First-principles data

At the DFT-HSE06 level, CaAgSeF [P4/nmm] shows a theoretical bandgap energy of 2.0 eV.

At the DFT-r2SCAN level, CuMn7O12 [Imm2, No. 44] shows a theoretical bandgap energy of 0.0 eV.

According to DFT-HSE06, ThSeS [P-62m, No. 189] has a theoretical bandgap energy of 0.9 eV.

At the DFT-r2SCAN level, Mg3SnTaN5 [C2/m, No. 12] shows a theoretical bandgap energy of 1.8 eV.

At the DFT-HSE06 level, NaBe2(BO3)F2 [R32] shows a theoretical bandgap energy of 8.4 eV.

At the an optimally tuned hybrid with spin-orbit coupling level, cesium hexafluorohafnate (Cs2HfF6) [P-3m1, No. 164] shows a theoretical bandgap energy of 12.4 eV.

At the DFT-HSE06 level, Ba2BN2Br [R-3m, No. 166] shows a theoretical bandgap energy of 3.3 eV.

At the DFT-HSE06 level, Rb3CuC4 [C2/m] shows a theoretical bandgap energy of 3.5 eV.

At the DFT-PBE level, LuCo4P3 [P4/mmm, No. 123] shows a theoretical bandgap energy of 0.0 eV.

According to DD-r2SCANH with spin-orbit coupling, magnesium indium selenide (MgIn2Se4) [R-3m, No. 166] has a theoretical bandgap energy of 1.6 eV.

According to r2SCAN+rVV10, CsLaCd2S4 [R-3m] has a theoretical bandgap energy of 2.3 eV.

At the DFT-HSE06 level, Lu4Hf3O12 [P-1, No. 2] shows a theoretical bandgap energy of 6.2 eV.

According to DFT-HSE06, SbICl8 [Cm, No. 8] has a theoretical bandgap energy of 2.6 eV.

According to r2SCAN+rVV10, Cs3Lu2Zn2Cl13 [C2, No. 5] has a theoretical bandgap energy of 4.8 eV.

As measured, ThOTe (P4/nmm) has an optical gap of 1.45 eV (at an unstated temperature, by optical absorption, on a single crystal). According to DFT-HSE06, ThOTe [P4/nmm] has a theoretical bandgap energy of 1.4 eV.

According to r2SCAN+rVV10, BaCuAs [P63/mmc] has a theoretical bandgap energy of 0.0 eV.

At the DFT-HSE06 level, Ag2HgO2 [P41212, No. 92] shows a theoretical bandgap energy of 1.5 eV.

When BaZr0.5Sn0.5O3 (alloy, Pm-3m) is measured, the band gap is 4.2 eV (UV-vis diffuse reflectance at room temperature). According to DFT-PBE, Ba2ZrSnO6 [Fm-3m, No. 225] has a theoretical bandgap energy of 3.8 eV.

According to optB86b-vdW, LaInBr4 [I41/amd] has a theoretical bandgap energy of 1.9 eV.

According to r2SCAN0, KAlSi3O8 [Cm, No. 8] has a theoretical bandgap energy of 8.0 eV.

According to DFT-r2SCAN, Li4CrN3 [C2/m, No. 12] has a theoretical bandgap energy of 0.8 eV.

At the DFT-r2SCAN level, Zn2Ni3RuO8 [R-3m, No. 166] shows a theoretical bandgap energy of 0.0 eV.

At the DFT-r2SCAN level, Ta4BeB7 [P-6m2, No. 187] shows a theoretical bandgap energy of 0.0 eV.

At the DFT-r2SCAN level, antifluorite Li2Se [Fm-3m] shows a theoretical bandgap energy of 3.5 eV.

At the DFT-HSE06 level, Y2Cr2O7 [I41/a] shows a theoretical bandgap energy of 2.0 eV.

At the DD-RSH-CAM with spin-orbit coupling level, TlCdBr3 [Cmcm, No. 63] shows a theoretical bandgap energy of 4.5 eV.

At the DD-RSH-CAM with spin-orbit coupling level, BaHAt [P4/nmm, No. 129] shows a theoretical bandgap energy of 3.5 eV.

At the DFT-HSE06 level, CsAuO2 [Cmcm, No. 63] shows a theoretical bandgap energy of 3.3 eV.

At the DFT-r2SCAN level, Cs4Au3F13 [I-4m2, No. 119] shows a theoretical bandgap energy of 1.9 eV.

At the DFT-r2SCAN level, ordered Rb0.5Na0.5FeO2 [Pc, No. 7] shows a theoretical bandgap energy of 2.6 eV.

Experiment gives Li2ZnGeS4 (Pc) a band gap of 3.49 eV (β, monoclinic). According to DFT-r2SCAN, Li2ZnGeS4 [Pc, No. 7] has a theoretical bandgap energy of 3.2 eV.

At the DFT-HSE06 level, potassium disulfate (K2S2O7) [C2, No. 5] shows a theoretical bandgap energy of 7.1 eV.